Computed values

We ran r2SCAN+rVV10 on the (101̄0) face of ZnNiLa (space group P6̄2m) (t_film = 18.5 Å) (remark: doubtful: it includes the strain energy of another functional's geometry) and found that its surface energy is 1.41 J/m².

When the (010) surface of α-ZrSi (space group Pnma) (5.7 Å film) is calculated with GGA-PBE, the mean distance to the nearest neighbour is 2.553 Å, the distance between the film's outermost nuclei is 3.960 Å and the shortest distance between two atoms is 2.422 Å.

When the (100) face of RbCsO₂ (space group Imm2) (t_film = 10.5 Å) is calculated with SevenNet-0 (machine-learned potential), the surface energy is 0.30 J/m².

When CaCo2S4 (space group Fd-3m) is calculated with SCAN, the hole mass (harmonic mean over directions) is 4.407 m_e.

We ran GGA-PBEsol on As substituting for C in CSi7 (space group Amm2) (1 in 4) and found that its lattice constant a is 3.717 Å, its lattice constant b is 7.416 Å, its lattice constant c is 10.44 Å, its mean distance from the doped site to its 4 nearest neighbours is 2.491 Å and its change in volume per atom is 3.944 %.

We ran rev-vdW-DF2 on a Ba_Ca center in PtCaSi₃ (space group I4mm) (1 in every 5 substituted) and found that its density of states within about 0.4 eV of the Fermi level is 0.299 states/eV per atom.

We ran DFT-LDA on a (001) film of NaCl (about 14 Å thick, with Li for the outermost Na) and found that its computed band gap is 5.00 eV.

When a Vac_Ge (q = 0) center (next to 3 Ge and 1 Si) in Ge₃Si (space group P1̄) (supercell size: 32 atoms) is calculated with r²SCAN, the mean outward shift of the defect site's first shell of neighbours is -0.262 Å and the largest shift of a host atom is 0.403 Å.

When a P_C center (site 4 of 6) in TaSiC₂ (space group P3m1) (1 in every 18 substituted) is calculated with PET-OMAD-S (machine-learned potential), the substitution energy is -0.37 eV.

When the (010) surface of TaNbAsP (space group Imm2) (6.8 Å film) is calculated with MACE-MPA-0 (machine-learned potential), the surface energy is 2.10 J/m².

We ran r²SCAN on a Hᵢ (q = 0) center in GeSi₂ (space group C2/m) (36-atom supercell, Ge-rich conditions) (remark: doubtful: it includes the strain energy of another functional's geometry) and found that its defect formation energy is 1.54 eV.

We ran GGA-PBEsol on Rh₂Th (space group P6₃/mmc) and found that its volume is 18.4 Å³ per atom. As measured, it has a volume of 18.09 Å³/atom (diffraction).

When the (100) face of Ni₂GeSi (space group Pmn2₁) (t_film = 10.2 Å) is calculated with vdW-DF-cx (remark: doubtful: it includes the strain energy of another functional's geometry), the surface energy is 1.98 J/m².

When Co₂PtSi₆ (space group Immm) is calculated with PET-OMat-S (machine-learned potential), the energy of formation is -0.46 eV per atom.

We ran GGA-PBE on the (100) surface of FeGa3 (space group P42/mnm) (12.4 Å film) (remark: doubtful) and found that its work function is 4.23 eV.

When a Vac_Mg (q = 0) center (site 2 of 2) in Zn₅Mg₃O₈ (space group Amm2) (32-atom supercell, elemental reference states) is calculated with PBE+rVV10L (remark: doubtful: it includes the strain energy of another functional's geometry), the defect formation energy is 8.14 eV.